{"formula": "trigonal Ba2ZrVS6", "sg": "P-3m1", "case": "on the lattice of Sr2ZrVS6", "xc": "GGA-PBE", "density of states within about 0.2 eV of the Fermi level [states/eV per atom]": 0.380, "spin polarisation near the Fermi level [%]": 57.05, "largest spin moment on one atom [μB]": 0.545}
{"formula": "cubic AsS", "sg": "Fm-3m", "xc": "MS2", "density of states within about 0.2 eV of the Fermi level [states/eV per atom]": 0.646}
{"formula": "tetragonal KNa2Mn2F7", "sg": "I4/mmm", "xc": "PBE+U", "lattice constant a [Å]": 4.231, "lattice constant c [Å]": 20.39}
{"formula": "rhombohedral Pb2HfZrO6", "sg": "R3m", "case": "at 1.5 GPa", "xc": "SevenNet-0 (machine-learned potential)", "volume [Å³/atom]": 14.8}
{"formula": "GaSBr", "case": "2D sheet", "xc": "PBE0@PBE", "calculated band gap [eV]": 3.06}
{"formula": "orthorhombic HfTiO4", "sg": "Pmc21", "case": "+1.5% biaxial strain in the (100) plane", "xc": "r²SCAN", "remark": "doubtful: two programs disagree under PBEsol", "static permittivity": 15.0, "experimental value": "unstrained HfTiO4 (Pbcn): static permittivity = 33.3 (ceramic, quenched (high) form)"}
{"formula": "rhombohedral AlBAsSb", "sg": "R3m", "case": "+0.75% biaxial strain in the (0001) plane", "xc": "GGA-PBE", "density of states within about 0.2 eV of the Fermi level [states/eV per atom]": 0.176, "mean Fermi velocity [10⁵ m/s]": 3.774, "energy relative to the unstrained cell [meV/atom]": 0.676, "mean in-plane stress, positive in tension [GPa]": 0.668}
{"formula": "rhombohedral TiTaC2", "sg": "R-3m", "xc": "GGA-PBE", "volume [Å³/atom]": 10.7}
{"formula": "CoZrNi2Si4", "sg": "Pm", "xc": "SevenNet-l3i5 (machine-learned potential)", "remark": "doubtful: it relaxed to a cell whose proportions differ from the given one's by over 8%", "lowest optical phonon at the zone centre (negative if imaginary) [cm⁻¹]": 108.5}
{"formula": "tetragonal Ru8CuAl7", "sg": "I4/mmm", "case": "+1.5% biaxial strain in the (001) plane", "xc": "r²SCAN", "volume [Å³/atom]": 13.4}
{"formula": "trigonal Al3P2As", "sg": "P3m1", "case": "+2.4% biaxial strain in the (0001) plane, other dimensions held", "xc": "SCAN", "mean electron mass [m_e]": 0.33}
{"formula": "triclinic Sn2Si7C", "sg": "P1", "case": "-2.4% biaxial strain in the (001) plane", "xc": "GGA-PBEsol", "remark": "doubtful: it relaxed to a cell whose proportions differ from the given one's by over 8%", "energy relative to the unstrained cell [meV/atom]": 11.28, "mean in-plane stress, positive in tension [GPa]": -3.449}
{"formula": "cotunnite HfO2", "sg": "Pnma", "case": "at 4.5 GPa", "xc": "PBE0@PBE", "calculated band gap [eV]": 5.83, "experimental value": "HfO2 (phase not stated) at ambient pressure: band gap = 5.65 eV (300 K)"}
{"formula": "ZrTiGe2Si2", "sg": "P2", "xc": "RPBE", "density of states within about 0.4 eV of the Fermi level [states/eV per atom]": 0.371}
{"formula": "trigonal TiSiC2", "sg": "P3m1", "case": "+2.4% biaxial strain in the (0001) plane, other dimensions held", "xc": "GLLB-SC", "remark": "doubtful", "mean electron mass [m_e]": 0.41}
{"formula": "hexagonal MnTe", "sg": "P63/mmc", "case": "+1% biaxial strain in the (11-20) plane", "xc": "GGA-PBEsol", "volume [Å³/atom]": 21.4, "experimental value": "unstrained MnTe (Fm-3m): volume = 26.73 Å³/atom (diffraction)"}
{"formula": "delta′-LiAl3", "sg": "Pm-3m", "case": "+2.25% shear strain between [001] and [110]", "xc": "GGA-PBE", "mean distance to the nearest neighbour [Å]": 2.827, "shortest distance from Al to its first shell of neighbours [Å]": 2.827, "longest distance from Al to its first shell of neighbours [Å]": 2.872}
{"formula": "tetragonal W3MoSe12", "sg": "P4/mmm", "xc": "GGA-PBEsol", "volume [Å³/atom]": 29.2}
{"formula": "rhombohedral Ge3Si", "sg": "R3m", "case": "+3.6% shear strain between [0001] and [11-20]", "xc": "GGA-PBE", "remark": "without LO-TO splitting", "top optical phonon [cm-1]": 384}
{"formula": "tetragonal Fe2Co2MnNi", "sg": "P4/mmm", "case": "on the lattice of Fe2Co2PtNi", "xc": "GGA-PBEsol", "net moment [μB/atom]": 2.19}
{"formula": "hexagonal Ti2Cr2AlN3", "sg": "P63mc", "case": "-4.5% biaxial strain in the (0001) plane, other dimensions held", "xc": "GGA-PBE", "density of states within about 0.4 eV of the Fermi level [states/eV per atom]": 0.620, "energy relative to the unstrained cell [meV/atom]": 71.86, "mean in-plane stress, positive in tension [GPa]": -24.47}
{"formula": "GaAlSb2", "sg": "P3m1", "case": "-4.5% biaxial strain in the (11-20) plane, other dimensions held", "xc": "GGA-PBE", "remark": "without LO-TO splitting", "top optical phonon [cm-1]": 347}
{"formula": "trigonal GeTaCSn", "sg": "P3m1", "case": "at 2 GPa", "xc": "revPBE", "density of states within about 0.4 eV of the Fermi level [states/eV per atom]": 0.461}
{"formula": "rhombohedral Al2PBi", "sg": "R-3m", "xc": "revPBE+D3(BJ)", "density of states at the Fermi level [states/eV per atom]": 0.384, "mean Fermi velocity [10⁵ m/s]": 10.48}